First-principles data

formula & space group & system & functional & remark & result & measured \\
\hline
Co2 Ni2 Pt1(11-20) & R3m & 7.7 Å film & GGA-PBEsol & - & mean distance to the nearest neighbour 2.378 Å; distance between the film's outermost nuclei 6.777 Å; shortest distance between two atoms 2.300 Å & - \\
PtNiSi & F-43m & (110) surface, 9.8 Å film & GGA-PBE & - & surface energy 1.4 J/m² & - \\
Ge2 Pd6 Si1 & P3 & - & AM05 & - & volume 14 Å³ per atom & - \\
WMoTe4 & Cm & - & HSE06@PBE & - & theoretical band gap 1.2 eV & - \\
Ga2AsCl & Pmn21 & - & GGA-PBEsol & - & volume 21 Å³ per atom & - \\
C15 Au2Pb & - & neutral missing Au atom (V_Au), 24-atom cell, Pb-rich & optB86b-vdW & - & defect formation energy 0.7 eV & - \\
Mn5 O8 & C2/m & neutral missing O atom (V_O) (site 2 of 3), 26-atom cell & GGA-PBE & - & net spin moment of the cell 0.000 μB; largest spin moment on one atom 3.595 μB & - \\
G-phase MnAl12(001) & - & 11.1 Å film & r2SCAN meta-GGA & - & mean distance to the nearest neighbour 2.604 Å; distance between the film's outermost nuclei 9.962 Å; shortest distance between two atoms 2.528 Å & - \\
B4 ZnO(10-10) & - & 8.4 Å film & PET-OMat-S+D3(BJ) (machine-learned potential) & - & surface energy 1.2 J/m² & - \\
1T-HfS2 & - & 2D slab, 2 layers & HSE06 hybrid DFT & - & ionization potential 6.9 eV & - \\
α-PbO2-type TiO2(100) & - & 4.6 Å film & PET-MAD-S 1.6+D3(BJ) (machine-learned potential) & - & surface energy 1.6 J/m² & TiO2 (rutile, P42/mnm): mean surface energy 2.2 J/m² (calorimetry) \\
Bi1 S1 Sb1 Te2(010) & C2/m & 8.4 Å film & GGA-PBEsol & - & electron affinity 4.1 eV & - \\
V2AlC MAX phase & P63/mmc & - & r2SCAN meta-GGA & - & density of states within about 0.4 eV of the Fermi level 0.523 states/eV per atom & - \\
C2 Nb1 Si1 & P6_3mc & Ta replacing Nb (Ta_Nb) (site 2 of 2), 8.33% Ta & GGA-PBEsol & - & density of states within about 0.4 eV of the Fermi level 0.400 states/eV per atom & - \\
ScTaO4 & Cmmm & (100) surface, 10.0 Å film & GGA-PBEsol & - & mean distance to the nearest neighbour 1.931 Å; distance between the film's outermost nuclei 9.335 Å; shortest distance between two atoms 1.832 Å & - \\
ordered In0.25Ga0.75Te0.5Se0.25S0.25 & - & 2D slab & GGA-PBEsol & doubtful & ionization potential 5.4 eV & - \\
Nb2 O12 Pb1 Sr4 Ti1 & P4/mmm & - & GGA-PBE & - & volume 14 Å³ per atom & - \\
orthorhombic Ta2NiSe5 & - & 2D slab, 2 layers & rev-vdW-DF2 & - & density of states within about 0.2 eV of the Fermi level 0.207 states/eV per atom & - \\
Se4 Y2 Zn1 & Fd-3m & Zr replacing Y (Zr_Y), 12.5% Zr & DFT-LDA & doubtful & net spin moment of the cell 0.000 μB; largest spin moment on one atom 0.000 μB & - \\
Fe3 Mn2 & C2/m & - & MEAM (force field) & - & bulk modulus 150 GPa & Fe3 Mn2 (alloy, Fm-3m): bulk modulus 123 GPa (293 K, ultrasonic pulse-echo overlap) \\
Cd1 Hg5 S6 & P31m & - & GGA-PBE & - & energy of mixing from CdS and HgS in the P63mc structure 2.085 meV/atom & - \\
S3 Se2 Te1 W3 & Cm & 2D slab, 1 layer & r2SCAN+D3(BJ) & - & mean distance to the nearest neighbour 2.474 Å; height between the outermost atoms 3.453 Å; lattice constant a 5.664 Å & - \\
ordered Ge0.5SiSn0.5C & Cm & neutral Sn on the Ge site (Sn_Ge), 36-atom cell & LAK & - & density of states within about 0.4 eV of the Fermi level 0.057 states/eV per atom & - \\
Ga1 Li1 Mg2(110) & Fm-3m & 6.9 Å film & DFT-LDA & - & work function 4.0 eV & - \\